DFT results

We ran SevenNet-0 (machine-learned potential) on MoRuCo2 in I4/mmm (remark: doubtful: it relaxed to a cell whose proportions differ from the given one's by over 8%) and found that its lowest optical phonon at the zone centre (negative if imaginary) is 119.3 cm⁻¹. We ran WC on ordered In0.5Al0.25Ga0.25P0.5As0.5 in Ima2 (remark: doubtful: it includes the strain energy of another functional's geometry) and found that its energy relative to the P2 order is 5.841 meV/atom. We ran DFT-r2SCAN on Sc2Rh4Zn2B in I4/mmm and found that its volume is 14 Å³/atom. When Pb2RuTaO6 in P4/mmm (-1% biaxial strain parallel to (110)) is calculated with PET-OMat-S (machine-learned potential), the volume is 13 Å³/atom. We ran SOGGA on CeFe3B2 in P6/mmm and found that its energy of formation is -0.4 eV/atom. When In2VAsO8 in I-4 is calculated with DFT-r2SCAN, the calculated smallest direct gap is 2.769 eV. We ran DFT-r2SCAN on B7P2AsSb4 in R3m and found that its energy of formation is 0.2 eV/atom. We ran DFT-PBEsol on Mo3Pt3Co2 in Pmm2 (in the unit cell of Mo3Ru3Co2) and found that its mean distance to the nearest neighbour is 2.573 Å and its mean distance from the Pt site to its 12 nearest neighbours is 2.678 Å. We ran PET-OMat-S (machine-learned potential) on V3Ru4Zn in R-3m and found that its lowest optical phonon at the zone centre (negative if imaginary) is 127.0 cm⁻¹. When VAl4 in I4/m is calculated with PET-OMat-S (machine-learned potential), the energy of formation is -0.2 eV/atom. When cubic tantalum(IV) carbide (-1.6% biaxial strain parallel to (001)) is calculated with DFT-r2SCAN, the volume is 11 Å³/atom. As measured, unstrained TaC (Fm-3m) has a volume of 11.04 Å³/atom (diffraction). When YAuO2 in P63/mmc ([11-20] axis strained uniaxially by +1.5%) is calculated with DFT-PBEsol, the energy relative to the unstrained cell is 1.377 meV/atom and the uniaxial stress, positive in tension is 1.974 GPa. We ran r2SCAN+D3(BJ) on C6H14O5 in C2 (remark: doubtful) and found that its volume is 8 Å³/atom. Experimentally, it has a volume of 7.92 Å³/atom (296 K, diffraction). We ran DFT-PBEsol on ordered PbHgS0.5Te1.5 in P3m1 and found that its energy of formation is -0.1 eV/atom. When HfTiZr4Si4 in P4/m (-1% biaxial strain in the (001) plane) is calculated with DFT-r2SCAN, the density of states within about 0.2 eV of the Fermi level is 0.832 states/eV per atom, the energy relative to the unstrained cell is 3.391 meV/atom and the mean in-plane stress, positive in tension is -2.874 GPa. When yttrium hexaboride in Pm-3m (+1% biaxial strain parallel to (110)) is calculated with DFT-r2SCAN, the calculated band gap is 0.0 eV.